| Crystal | Symmetry | Method | Incompressibility [GPa] | measured |
|---|---|---|---|---|
| tetragonal TaNaO3 | - | r²SCAN | 155 | - |
| Ti3V2Si3 | P63/mcm | r²SCAN | 161 | - |
| PbGe3Te4 | R3m | r2SCAN+rVV10 | 32 | - |
| Y5Ir4Ge10 | P4/mbm | r²SCAN | 126 | - |
| Ba2In2O5 | Ima2 | r2SCAN+rVV10 | 107 | - |
| cubic antiperovskite InMn3N | - | r²SCAN | 103 | - |
| wurtzite-stannite MgCu2SiSe4 | - | r²SCAN | 65 | - |
| scheelite-type ReRbO4 | - | r2SCAN+rVV10 | 27 | bulk modulus 19.5 GPa (synchrotron powder XRD in a diamond-anvil cell) |
| hexacelsian (Al2BaSi2O8) | P-3 | r²SCAN | 89 | - |
| tetradymite-type Sb2Te2Se | - | r2SCAN+D4 | 28 | bulk modulus 44 GPa (powder, high-pressure X-ray diffraction) |
| β-Nb2C | P-31m | r²SCAN | 251 | - |
| stannite Cu2HgGeTe4 | I-42m | r²SCAN | 51 | - |
| Sn3Rb2O7 | Pnma | r²SCAN | 94 | - |
| Ba4Nb2O9 | P63/m | r²SCAN | 81 | - |
| InSb2Te | P-3m1 | LDA | 33 | - |
| SnTi3O8 | Immm | r²SCAN | 228 | - |
| HgCuAgGeSe4 | I-4 | r2SCAN+rVV10 | 61 | - |
| Ca3SiO5 | P6_3mc | r²SCAN | 105 | - |
| ZrCoBe | Pnma | r²SCAN | 124 | - |
| Cd3Pd5 | I4/mmm | r2SCAN+rVV10 | 149 | - |
| PtZrLa | P4/nmm | r2SCAN+D4 | 93 | - |
| Mg8Au6Al | R-3 | r²SCAN | 78 | - |
| Al4Hf2C5 | R-3m | r²SCAN | 198 | - |
| Mn2Co2CaO8 | Imm2 | r2SCAN+U | 141 | - |